hexagonal CoNiP (P-62m) by DFT (PBE) -> mean atomic volume 10.8 A^3/atom
yttrium(III) bromide (Fddd) by r²SCAN+D4 -> magnetic moment 0.00 μB per atom
Be2(SO4)F2 (I-42m) by DFT (r2SCAN) -> magnetic moment 0.00 μB per atom
NaTl2SbCl6 (Fm-3m) by HSEsol -> mean atomic volume 29.0 A^3/atom
PdO2 (P-3m1) by DFT (r2SCAN) -> calculated bandgap 1.26 eV
LiRhPb (Pnma) by DFT (r2SCAN) -> heat of formation -0.28 eV/atom
FeCo3 (P4/mmm) by DFT (r2SCAN) -> E_hull (compound itself excluded from the hull) 14 meV/atom, density of states at the Fermi level 0.72 per eV per atom
iron(III) oxide (C2) by a learned potential, at 300 K with vibrations, on a structure that the potential relaxed and DFT didn't -> volume at 300 K from a machine-learned potential including vibrational effects 10.78 A^3/atom [lab value: Fe2O3 (R-3c): volume = 10.06 Å³/atom (diffraction)]